Simulation summary

With HSE06, we obtain for NiSiO3 (R-3) (-2.25% uniaxial strain along [0001], other dimensions held) a max. atomic spin moment ms of 1.733 Bohr magnetons, a strain energy per atom of 5.697 meV atom⁻¹ and a σ (uniaxial, tension positive) of -9.462 GPa.
With WC, we obtain for PdNiF6 (R-3) a max. atomic spin moment ms of 1.563 Bohr magnetons.
With HSE06, we obtain for strontium chromium fluoride (SrCrF₆) (P312) (at the lattice parameters of SrMoF₆) a max. atomic spin moment ms of 1.746 Bohr magnetons.
When Ba2LaRuO6 (P-1) is measured, the ordered moment is 1.96 μB (powder, for Ru, neutron diffraction). Calculations on barium lanthanum ruthenium oxide (Ba₂LaRuO₆) (R3̄) with GAM (remark: not the ground state) yield a max. atomic spin moment ms of 2.116 Bohr magnetons.
With HSE06, we obtain for potassium rhodium fluoride (KRhF₆) (R3̄) (at 20 gigapascals) a max. atomic spin moment ms of 1.152 Bohr magnetons.
With PBEsol, we obtain for HfVSi2O7 (C2) (at 1.5 GPa) a max. atomic spin moment ms of 2.274 Bohr magnetons.
With r2SCAN, we obtain for hafnium vanadium selenide (HfV₂Se₄) (Imma) a max. atomic spin moment ms of 2.459 Bohr magnetons.
Calculations on lithium iron bromide (LiFeBr₄) (I4̄) with PBEsol+U yield a max. atomic spin moment ms of 3.881 Bohr magnetons.
In experiments on unstrained Gd2O2S (P-3m1), the ordered moment is 6.78 μB (powder, for Gd, 1.8 K, magnetisation plateau above 12 T). With r2SCAN, we obtain for Gd2O2S (P-3m1) (on the lattice of Er2O2S) a max. atomic spin moment ms of 6.834 Bohr magnetons.
Calculations on calcium cadmium copper oxide (Ca₄CdCuO₆) (C2/m) with HSE03 yield a max. atomic spin moment ms of 0.616 Bohr magnetons.
Calculations on nickel tin fluoride (NiSnF₆) (R3̄) (-1% strain applied along the [0001] axis) with r2SCAN-L yield a max. atomic spin moment ms of 1.742 Bohr magnetons, a strain energy per atom of -0.706 meV atom⁻¹ and a σ (uniaxial, tension positive) of -0.585 GPa.
When LaCrO3 (perovskite, Pnma) is measured, the ordered moment is 2.8 μB (for Cr). Calculations on rhombohedral perovskite LaCrO₃ with PBEsol+U (remark: not the ground state) yield a max. atomic spin moment ms of 2.915 Bohr magnetons.
With PBEsol, we obtain for iron niobium oxide (FeNbO₄) (Pnc2) (at the lattice parameters of ScNbO₄) a max. atomic spin moment ms of 3.893 Bohr magnetons.
Calculations on Ca5VO6 (C2/m) (-2% uniaxial strain along [010]) with PBEsol+SOC (remark: not the ground state) yield a max. atomic spin moment ms of 2.445 Bohr magnetons and a maximum absolute local orbital moment of 0.038 Bohr magnetons.
With HSE06+D3(BJ), we obtain for Sn₃VS₇Te (P3m1) a max. atomic spin moment ms of 1.783 Bohr magnetons.
With r2SCAN+rVV10, we obtain for BaFeSeO₆ (P312) (at the lattice parameters of BaFeTeO₆) (remark: doubtful: a control may not isolate what it is meant to, or may not be quite as described) a max. atomic spin moment ms of 1.792 Bohr magnetons.
Calculations on CuGeF₆ (P1̄) (-1% biaxial strain parallel to (001)) with r2SCAN+rVV10 yield a max. atomic spin moment ms of 0.822 Bohr magnetons.
With r2SCAN+rVV10, we obtain for CuF3 (C2/m) a max. atomic spin moment ms of 1.129 Bohr magnetons.
With r2SCAN+rVV10, we obtain for Mn2CoAl (F-43m) (-3% biaxial strain in the (110) plane) (remark: doubtful: the run may have ended in a false, metastable or unconverged electronic or spin state) a max. atomic spin moment ms of 3.609 Bohr magnetons.
Calculations on vanadium lead oxide (VPbO₂) (R3̄m) (+1% strain applied along the [112̄0] axis) with HSE06 yield a max. atomic spin moment ms of 1.667 Bohr magnetons.
Calculations on indium manganese zinc fluoride (In₂MnZnF₆) (Fm3̄m) with PBEsol+SOC yield a max. atomic spin moment ms of 4.530 Bohr magnetons and a maximum absolute local orbital moment of 0.000 Bohr magnetons.
With rSCAN, we obtain for SrMo2O4 (I41/amd) a max. atomic spin moment ms of 2.275 Bohr magnetons.
Calculations on manganese titanium fluoride (MnTiF₆) (Fm3̄m) (+1% strain applied along the [111] axis) with PBEsol+U yield a max. atomic spin moment ms of 4.252 Bohr magnetons, a strain energy per atom of 0.082 meV atom⁻¹ and a σ (uniaxial, tension positive) of 0.211 GPa.
With HISS, we obtain for chromium oxide (CrO₂) (Pa3̄) a max. atomic spin moment ms of 2.592 Bohr magnetons.